{"compound": "ClHgI", "space_group": "No. 115", "system": "+1.5% [100]/[001] shear strain", "method": "HSE06@PBE", "computed smallest direct gap [eV]": 1.647}
{"compound": "BaSi2", "space_group": "P6/mmm", "method": "PBEsol", "lattice constant a [Å]": 4.105, "lattice constant c [Å]": 5.003, "density [g/cm³]": 4.400, "mean distance to the nearest neighbour [Å]": 2.729, "observed": "a = 4.39, c = 4.83 Å (diffraction); BaSi2 (orthorhombic BaSi2 type, Pnma): density 3.54 g/cm³"}
{"compound": "O6Pb2SnTi", "space_group": "No. 99", "method": "vdW-DF-cx", "remark": "doubtful: it includes the strain energy of another functional's geometry", "formation energy [eV/atom]": -2.10}
{"compound": "ordered Zr0.5Ti0.5Se2", "space_group": "No. 164", "method": "PBE+D3(BJ)", "density of states within about 0.2 eV of the Fermi level [states/eV per atom]": 0.224}
{"compound": "ordered Mg0.5Zn0.5O", "space_group": "No. 115", "system": "+1.2% (100) biaxial strain", "method": "RPBE", "energy relative to the unstrained cell [meV/atom]": 1.852, "mean in-plane stress, positive in tension [GPa]": 2.448}
{"compound": "ordered SnZr0.5Ti0.5O3", "space_group": "No. 107", "method": "PBEsol", "hole mass (harmonic mean over directions) [m_e]": 0.468}
{"compound": "InGa2AlSb4", "space_group": "Pmm2", "system": "-0.5% uniaxial strain along [100]", "method": "r²SCAN", "computed band gap [eV]": 0.56}
{"compound": "copper manganese tin selenide", "space_group": "No. 25", "method": "PBEsol", "density of states within about 0.4 eV of the Fermi level [states/eV per atom]": 0.313, "spin polarisation near the Fermi level [%]": 19.29, "largest spin moment on one atom [μB]": 4.442, "energy relative to the I-42m order [meV/atom]": 21.67}
{"compound": "Au2S4SiZn", "space_group": "No. 121", "method": "r²SCAN", "remark": "doubtful", "hole mass (harmonic mean over directions) [m_e]": 0.342}
{"compound": "2H-SiC", "space_group": "P63mc", "system": "+2.4% uniaxial strain along [1-100]", "method": "GW (G₀W₀@PBE)", "computed smallest direct gap [eV]": 4.782, "observed": "unstrained SiC (3C, F-43m): smallest direct gap 6.0 eV (298 K)"}
{"compound": "Cs2F2GaH4Li", "space_group": "No. 12", "system": "ε_[001] = +2%, uniaxial", "method": "PET-MAD-S 1.6 (machine-learned potential)", "energy relative to the unstrained cell [meV/atom]": 0.962, "uniaxial stress, positive in tension [GPa]": 0.903}
{"compound": "WZ gallium arsenide", "method": "PW91", "lowest optical phonon at the zone centre (negative if imaginary) [cm⁻¹]": 56.39}
{"compound": "MgPtScSi", "space_group": "No. 186", "system": "ε_[1-100] = -1.5%, uniaxial", "method": "PBEsol", "volume [Å³/atom]": 17.2}
{"compound": "Ge2SbScSe5", "space_group": "No. 156", "system": "-0.75% (0001) biaxial strain", "method": "rev-vdW-DF2", "lattice constant a [Å]": 3.931, "lattice constant c [Å]": 16.07, "density [g/cm³]": 5.457, "mean distance to the nearest neighbour [Å]": 2.736, "shortest distance from Sb to its first shell of neighbours [Å]": 2.765, "longest distance from Sb to its first shell of neighbours [Å]": 3.059}
{"compound": "platinum silicide", "space_group": "No. 186", "method": "PBE", "density [g/cm³]": 9.417, "mean distance to the nearest neighbour [Å]": 2.344, "lattice constant a [Å]": 3.634, "lattice constant c [Å]": 6.882, "shortest distance from Pt to another atom [Å]": 2.344, "observed": "PtSi (MnP type, Pnma): density 12.394 g/cm³ (X-ray density)"}
{"compound": "ordered In0.5Ga1.5O3", "space_group": "No. 8", "method": "LDA", "computed band gap [eV]": 1.63, "observed": "In0.5Ga1.5O3 (alloy): band gap 4.55 eV (film)"}
{"compound": "ordered HgS0.25Se0.75", "space_group": "No. 156", "method": "r²SCAN", "remark": "doubtful", "formation energy [eV/atom]": -0.22}
{"compound": "LiNaS", "space_group": "No. 194", "method": "PET-OMAD-S+D3(BJ) (machine-learned potential)", "shear modulus (Hill average) [GPa]": 28.23, "Young's modulus (Hill average) [GPa]": 68.32, "elastic constant C11 [GPa]": 102.8, "elastic constant C12 [GPa]": 28.65, "elastic constant C13 [GPa]": 27.29, "elastic constant C33 [GPa]": 34.60}
{"compound": "Sn2S3Se", "space_group": "P3m1", "system": "+1% biaxial strain in the (0001) plane", "method": "PBE+D3(BJ)", "energy relative to the unstrained cell [meV/atom]": 1.868, "mean in-plane stress, positive in tension [GPa]": 1.362}
{"compound": "Co3Fe2Ni", "space_group": "No. 156", "system": "+3% (11-20) biaxial strain", "method": "PBE", "volume [Å³/atom]": 11.7}
{"compound": "lithium metasilicate", "space_group": "No. 36", "method": "LDA", "volume [Å³/atom]": 9.4, "observed": "volume 9.83 Å³/atom (298 K, diffraction)"}
{"compound": "HfPdRuSi2", "space_group": "No. 119", "method": "PBEsol", "density [g/cm³]": 9.724, "mean distance to the nearest neighbour [Å]": 2.454, "lattice constant a [Å]": 3.901, "lattice constant c [Å]": 9.925, "mean distance from the Pd site to its 4 nearest neighbours [Å]": 2.368}
{"compound": "CSi3Sn4", "space_group": "No. 6", "method": "LDA", "density of states within about 0.2 eV of the Fermi level [states/eV per atom]": 0.299}
{"compound": "ordered Ga0.5Al0.5N", "space_group": "No. 156", "method": "SevenNet-l3i5 (machine-learned potential)", "energy relative to the Cm order with 50% unlike pairs [meV/atom]": 1.118}
{"compound": "GeHfNi", "space_group": "No. 216", "system": "at the lattice parameters of HfNiSn", "method": "LAK", "largest spin moment on one atom [μB]": 0.000}
{"compound": "ordered Cd0.2Mg0.8S", "space_group": "No. 160", "method": "revPBE", "remark": "doubtful: it includes the strain energy of another functional's geometry", "formation energy [eV/atom]": -1.31}
{"compound": "half-Heusler AuMgSn", "method": "PET-OMat-S (machine-learned potential)", "volume [Å³/atom]": 23.1, "observed": "volume 21.95 Å³/atom (diffraction)"}
{"compound": "ordered MoS0.75Se1.25", "space_group": "No. 156", "system": "P3m1-ordered, unlike-pair fraction 25%", "method": "PBE+D3(BJ)", "density [g/cm³]": 6.452, "mean distance to the nearest neighbour [Å]": 2.475, "lattice constant a [Å]": 3.227, "lattice constant c [Å]": 24.96}
{"compound": "Al2CdSe2Te2", "space_group": "No. 5", "system": "+3% (001) biaxial strain", "method": "PBEsol", "longest distance from Al to its first shell of neighbours [Å]": 2.645, "strain normal to the (001) plane [%]": -1.826}
{"compound": "cubic perovskite rubidium magnesium fluoride", "method": "GW (G₀W₀@PBE)", "computed smallest direct gap [eV]": 11.40}
{"compound": "Ga6NP2As3", "space_group": "P3m1", "method": "MACE-MPA-0 (machine-learned potential)", "formation energy [eV/atom]": -0.26}
{"compound": "Sn2GeSiN4", "space_group": "Pmc21", "method": "r2SCAN+rVV10", "computed smallest direct gap [eV]": 1.411}